Computed values

PbSi4C5 (space group R3m), -1.2% biaxial strain parallel to (0001)
functional: PET-MAD-S 1.6 (machine-learned potential)
volume: 11.6 Å³ per atom

SiO2 (space group P42/mnm), in the GeO2 lattice
functional: r2SCAN
theoretical smallest direct gap: 2.964 eV

CoNbO2S2 (space group Pm), at 8 gigapascals
functional: PBEsol
theoretical band gap: 0.24 eV

InGaPSb (space group Pmm2), -2.4% biaxial strain parallel to (001)
functional: CHGNet 0.3.0 (machine-learned potential)
remark: doubtful: it relaxed to a cell whose proportions differ from the given one's by over 8%
lowest optical phonon at the zone centre (negative if imaginary): 41.92 cm⁻¹

Hf2Ti2NbN5 (space group Imm2)
functional: PBEsol
energy of formation: -1.74 eV per atom

zinc-blende GaSb (space group F-43m)
functional: PBEsol
remark: without LO-TO splitting
top optical phonon: 220 cm⁻¹
measured: highest zone-centre phonon 226 cm⁻¹ (by Raman scattering, on a bulk sample)

CdZn3O4 (space group Cm)
functional: PBE+D3
theoretical smallest direct gap: 0.349 eV
measured: CdZn3O4 (alloy, P63mc): band gap 2.46 eV (film, near-band-edge luminescence)

Ta3NbN4O4 (space group Cm), +3% biaxial strain in (001), no Poisson relaxation
functional: r2SCAN
mean distance to the nearest neighbour: 1.964 Å
shortest distance from Ta to its first shell of neighbours: 1.916 Å
longest distance from Ta to its first shell of neighbours: 2.510 Å

SnGeSeTe (space group Pmn21), ε_[001] = +1%, uniaxial
functional: HSE06@PBE
theoretical smallest direct gap: 0.952 eV

InSn (space group Cmme), at 0.5 gigapascals
functional: PBE
density of states within about 0.2 eV of the Fermi level: 0.471 states/eV per atom
mean Fermi velocity: 10.22 10⁵ m/s

Ti3VC2N2 (space group Cm), -1.2% biaxial strain parallel to (001)
functional: PET-MAD-S 1.6 (machine-learned potential)
energy relative to the unstrained cell: 4.977 meV/atom
mean in-plane stress, positive in tension: -7.019 GPa

HfTi2V3N6 (space group C2/m), ε_[001] = +1%, uniaxial
functional: r2SCAN
lattice constant a: 9.814 Å
lattice constant b: 2.996 Å
lattice constant c: 8.574 Å
density: 7.423 g/cm³
mean distance to the nearest neighbour: 2.071 Å
shortest distance from Ti to its first shell of neighbours: 2.077 Å

GeSiO4 (space group Cc), +2% biaxial strain parallel to (100)
functional: PBEsol
volume: 15.6 Å³ per atom

Ag2ZnO4 (space group I41/amd)
functional: PBEsol
remark: without LO-TO splitting
top optical phonon: 640 cm⁻¹

PdCo (space group R-3m)
functional: LDA
remark: not the ground state
density of states within about 0.4 eV of the Fermi level: 1.658 states/eV per atom
largest spin moment on one atom: 1.835 μB
measured: PdCo (phase not stated): ordered moment 1.97 μB (for Co, neutron diffraction)

AgAlSSe (space group R3m)
functional: PET-OMAD-S+D3(BJ) (machine-learned potential)
elastic constant C44: 7.39 GPa
Poisson's ratio (Hill average): 0.422
longitudinal speed of sound in a polycrystal: 4.152 km/s
transverse speed of sound in a polycrystal: 1.523 km/s
elastic Debye temperature: 183.3 K

HoCoGa (space group Pnma)
functional: PBE
energy of formation: -0.50 eV per atom

Co3Cu (space group P-3m1), +0.75% biaxial strain parallel to (11-20)
functional: PBEsol
lattice constant a: 2.474 Å
lattice constant c: 16.23 Å
density: 9.341 g/cm³
mean distance to the nearest neighbour: 2.426 Å
shortest distance from Co to its first shell of neighbours: 2.413 Å
longest distance from Co to its first shell of neighbours: 2.544 Å

AgZr2 (space group I4/mmm)
functional: PBE
energy of formation: -0.12 eV per atom

Pb2Nb2O7 pyrochlore, -1.6% biaxial strain parallel to (001)
functional: PET-OMAD-S (machine-learned potential)
energy relative to the unstrained cell: 5.224 meV/atom
mean in-plane stress, positive in tension: -3.860 GPa

Zr2Al3C4 (space group P63/mmc), ε_[11-20] = -1%, uniaxial
functional: PBE
density of states within about 0.4 eV of the Fermi level: 0.111 states/eV per atom
energy relative to the unstrained cell: 1.419 meV/atom
uniaxial stress, positive in tension: -3.636 GPa

SiGe5N8 (space group Pm), +0.75% uniaxial strain along [001]
functional: r2SCAN
energy relative to the unstrained cell: 0.484 meV/atom
uniaxial stress, positive in tension: 1.927 GPa

ThFe2H2 (space group P6/mmm)
functional: r²SCAN+rVV10
volume: 12.0 Å³ per atom

SnGe (space group F-43m)
functional: PBEsol
energy of formation: 0.02 eV per atom